Q: What does DD-RSH-CAM give for As on Se's site in zinc-blende ZnSe [F-43m] (remark: a lower state may be missing; this method missed its lab check)?
A: The (0/+) CTL above the VBM is 0.33 eV, the (0/+) CTL below the CBM is 2.76 eV, the (-/0) CTL above the VBM is 0.93 eV and the (-/0) CTL below the CBM is 2.15 eV.
When ZnSe (F-43m) is measured, the defect level above the valence band is 110 meV (for As, acceptor, approximate value) and the defect level above the valence band is 0.7 eV (for As, acceptor, on Se site).

Q: What does RPBE on r²SCAN geometries give for Rh-for-Ru substitution in amorphous Ru₃₇Ta₃₇N₂₆ (unweighted average over sites) (remark: not checked against measurements; a learned potential made the glass; only 1 site gave a value; sites were chosen for an easy hop of the host's atom)?
A: The Eb(solute–V_Ru), neighbouring pair, positive for attraction is 0.05 eV and the vacancy-hop activation energy relative to Ru self-diffusion (migration barrier difference minus binding energy) is -0.38 eV.

Q: What does PBE0-D3(BJ)//ωB97X-D3(BJ) give for gaseous TeMe2 (name: dimethyltellurium) (remark: not checked against measurements; the ion is at best metastable)?
A: The EA_ad is -0.41 eV and the E(neutral) − E(anion) at the anion's equilibrium geometry is 0.42 eV.

Q: What does HISS + transition-state theory with a kT/h prefactor give for a Si dangling bond (backed by two Si and one Ge, a centre of the Pb family) near the interface of SiO₂ on Si₀.₇₅Ge₀.₂₅(001) pseudomorphic to Si (0.9 Å into the Si0.75Ge0.25 from interface 1, total charge 0, reaction: Si• + H2O → Si-OH + H) (remark: one path at one site in one model; the released atom ends up bonded, not free; not checked against measurements)?
A: The order of magnitude, log10(k/s⁻¹), of the forward rate with zero-point vibrational energy correction at 125 °C is 1.3 and the order of magnitude, log10(k/s⁻¹), of the forward rate with zero-point vibrational energy correction at 400 °C is 6.3.

Q: What does optB88-vdW//r²SCAN+rVV10 give for the reaction MoCp2H2 → MoH(C5H5)2* + H* (MoCp2H2 = bis(cyclopentadienyl)dihydridomolybdenum) at a full inhibitor layer of acetic acid (bound by AcOH → C2H3O* + O* + ½ H2; 3.9 per nm²) on clean Mo(110) surface (1.54 nm² of surface per supercell) (remark: not checked against measurements; a higher saddle may lie on the way; a spectator ligand has slipped on or left its metal)?
A: The TS energy relative to separated reactants is -0.11 eV, the activation barrier relative to the adsorbed state is 0.13 eV and the inhibitor-induced shift in transition-state energy (inhibited minus uninhibited surface, each at its best site) is 2.65 eV.

Task: estimate the DFT (r2SCAN) result for an In atom (bonded to 6 O; 4.00 Å from the defect) at an O vacancy (charge +2; the missing O was bonded to 3 In and 1 Ga; nearest metals In at 2.3 Å, In at 2.3 Å, Ga at 2.5 Å, In at 2.6 Å and In at 3.4 Å) in a-In–Ga–Zn–O with cation ratio In:Ga:Zn = 5:1:3 (remark: such values missed their lab check, which had only other elements; a learned potential made the glass).
Answer: ¹¹⁵In C_Q -121 MHz and electric field gradient asymmetry parameter 0.77

Task: estimate the PBEsol on HSE06 geometries result for the Sn_Si–Oᵢ center in alpha-quartz SiO₂ (charge +1, spin 1/2, about C1 symmetry, nucleus: Si with 4 O at 1.60 to 1.62 Å, 3.5 Å from the atom with the most spin) (remark: the isotropic part lacks core polarization).
Answer: isotropic ²⁹Si hyperfine parameter A_iso 1.07 MHz and anisotropic HF interaction constant b for ²⁹Si (defined by A∥ = a + 2b) -0.29 MHz

Task: estimate the DFT (r2SCAN) result for F occupying the oxygen site in amorphous 3:1:1 In-Ga-Zn oxide (for EF at the conduction band minimum and ½F₂ and ½O₂ reservoirs, at the oxygen site formerly bound to gallium at 1.85 and 1.95 Å and indium at 2.16 Å) (remark: a learned potential made the glass; not checked against measurements; one site in one model; in a larger cell the conduction band may take its electrons).
Answer: E^f (q = -1) 1.07 eV

Q: What does optB88-vdW//rev-vdW-DF2 give for Al(CH₃)₃ coadsorbed with a pre-existing acetylacetonate adlayer (2.4 acac per nm²) on an Al/Ni-terminated NiAl(110) slab (1.64 nm² cell, acac: acetylacetonate) (remark: the same calculation in rev-vdW-DF2 missed its lab check on clean surfaces)?
A: The adsorption energy ΔE_ads (exothermic negative) is -0.70 eV.

Q: What does ωB97M-V//ωB97X-D3(BJ) give for the gas-phase dissociative ionization e⁻ + V(OMe)2 → V(OMe) + OCH3⁺ (rearranged) + 2 e⁻ (remark: not checked against measurements)?
A: The minimum energy thermochemically required for the reaction at 0 K is 11.90 eV.

Task: estimate the r²SCAN+rVV10//rev-vdW-DF2 result for orthorhombic IrSi (remark: has imaginary modes).
Answer: heat of formation -0.72 eV atom⁻¹
Experiment gives it a formation enthalpy of -127.6 kJ/mol (powder, high-temperature mixing calorimetry).

Task: estimate the ωB97M-V//ωB97X-D3(BJ) result for gaseous Te(SiMe3)F (name: fluoro(trimethylsilyl)tellurium).
Answer: Te 5p character of the excess-electron orbital in the rearranged anion 96 % and root-mean-square radius of the orbital occupied by the excess electron in the rearranged anion 1.7 Å